PBE predicts that a neutral Ga-on-Cu antisite (site 1 of 3) in Cu2InGaO4 (P-6m2) (48 atoms per supercell, pure elements as reference) has a formation energy of -0.13 eV.
PBE predicts that the (001) surface plane of cassiterite (SnO2) (4.9 Å slab) has an ionization energy of 6.23 eV. When SnO2 (rutile, P42/mnm) is measured, the ionisation energy is 8.5 eV.
PBE gives a Pb2SnSe2Te(010) slab (Imm2) (9.3 Å slab) an ionization energy of 4.18 eV.
LDA gives a (001) film of Fe (about 8 Å thick, with Co for the outermost Fe) (remark: doubtful: the cells may be in different spin or electronic states, so their differences needn't come from the stated change) a net magnetic moment of 2.05 μB/atom.
vdW-DF-C09 gives a neutral H interstitial in GeSiO4 (P-421m) (24-atom cell, from the pure elements) (remark: doubtful: it includes the strain energy of another functional's geometry) a formation energy of 2.52 eV.
r²SCAN predicts that Ga3Al2InSb6 (Cm) has a formation energy of 0.06 eV/atom.
r2SCAN+rVV10 gives a substitutional In impurity at the Mg site (next to 10 Mg and 2 Sb) in Mg6CuSb (Amm2) (2.08% In-doped) a density of states within about 0.4 eV of the Fermi level of 0.329 states/eV per atom.
PBE predicts that the (110) surface of CsCl-type RuSi (Pm-3m) (6.2 Å film) has a mean distance to the nearest neighbour of 2.506 Å, a distance between the film's outermost nuclei of 4.186 Å and a shortest distance between two atoms of 2.469 Å.
r²SCAN predicts that a substitutional Al impurity at the Si site (site 3 of 5) in Si5C (P-6m2) (1 of 30 replaced) has a density of states within about 0.4 eV of the Fermi level of 0.099 states/eV per atom.
PBE gives the (110) surface of Pb5SeTe4 (I4/mmm) (6.4 Å film) (remark: doubtful: it includes the strain energy of another functional's geometry) a surface energy of 0.10 J/m2.
r²SCAN gives a Mg4PBr5(10-10) slab (P-62m) (6.8 Å slab) a mean distance to the nearest neighbour of 2.529 Å, a distance between the film's outermost nuclei of 4.963 Å and a shortest distance between two atoms of 2.418 Å.
PBEsol predicts that Zn2GeO4 (I-42d) has a lattice constant a of 7.137 Å and a lattice constant c of 6.636 Å.
SevenNet-0 (machine-learned potential) gives Ti2C (Fd-3m) a volume of 13.4 Å³/atom.
PBE gives a TiNbCN(110) slab (P4/mmm) (4.3 Å slab) a work function of 2.81 eV.
MACE-MPA-0 (machine-learned potential) gives HfTiMo2O8 (P2) a bulk modulus of 148 GPa.
PBE predicts that HfZrO4 (P-4m2) has a calculated widest gap near the Fermi level of 4.380 eV and a calculated gap between filled and empty levels of 4.380 eV.
r²SCAN predicts that S substituting for As (site 1 of 3) in Ga2PAs (Pm) (1 in 6) (remark: doubtful) has a substitution energy of 0.52 eV.
SevenNet-0 (machine-learned potential) predicts that HfCoIrSi2 (Cmme) has a volume of 14.5 Å³/atom.
HSE06 gives a 4H-SiC(10-10) slab (P63mc) (H-passivated thin film, t = 10.7 Å) a calculated smallest direct gap of 3.604 eV. Experiment gives bulk SiC (cubic, F-43m) a smallest direct gap of 6.0 eV (300 K).
PBEsol gives neutral Li at an interstitial site in rock-salt AgCl (simulation box of 32 atoms) a largest shift of a host atom of 0.835 Å.
LDA gives a (11-20) film of GaSb (about 8 Å thick) a lattice constant a of 7.022 Å, a lattice constant b of 7.382 Å, a mean distance to the nearest neighbour of 2.596 Å and a height between the outermost atoms of 6.869 Å.
r²SCAN gives ThFe4Al8 (C2/m) a density of states within about 0.4 eV of the Fermi level of 0.512 states/eV per atom, a spin polarisation near the Fermi level of -36.00 % and a largest spin moment on one atom of 2.013 μB. In the lab, ThFe4Al8 (I4/mmm) shows an ordered moment of 1 μB (powder, for Fe, 1.5 K, neutron diffraction).
MACE-MPA-0 (machine-learned potential) predicts that GeSn3Si2N8 (Pm) has a formation energy of -0.23 eV/atom.
PBEsol predicts that BaSrBi6 (P4/mmm) has a calculated band gap of 0.00 eV.
PBEsol gives Sr3ZrTiRuO9 (P3m1) a bulk modulus of 180 GPa.
PET-MAD-S 1.6 (machine-learned potential) predicts that epsilon-FeSi (P213) has a volume of 10.7 Å³/atom.
PBE gives GaAl4N5 (C2/m) (remark: without LO-TO splitting) a highest zone-center phonon frequency of 722 cm-1.
PBE gives a neutral vacancy on the Sc sublattice in a sheet of ScGaS3 (simulation box of 35 atoms) (remark: doubtful) a work function of 6.94 eV.
r2SCAN+D3(BJ)-ATM predicts that neutral H at an interstitial site in MgCdSe2 (P3m1) (simulation box of 36 atoms) (remark: doubtful: the moment doesn't fit the electron count, so bands are partly filled on this k-mesh) has a net spin moment of the cell of 0.750 μB and a largest spin moment on one atom of 0.075 μB.
PBE gives a substitutional Sb impurity at the Te site (next to 3 Ti) in a sheet of TiPtSe2Te2 (1 of 8 replaced) a density of states within about 0.4 eV of the Fermi level of 0.372 states/eV per atom.
r²SCAN predicts that C substituting for N (next to 2 Mo and 4 Nb) in NbMoN2 (Pmm2) (6.25% C) has a lattice constant a of 2.850 Å, a lattice constant b of 2.914 Å, a lattice constant c of 5.043 Å, a mean distance from the doped site to its 6 nearest neighbours of 2.207 Å and a change in volume per atom of 0.205 %.
LDA predicts that a neutral Ge-on-Sn antisite (next to 2 Ge and 2 Sn) in GeSn3 (P2/m) (simulation box of 32 atoms) has a density of states within about 0.4 eV of the Fermi level of 0.138 states/eV per atom.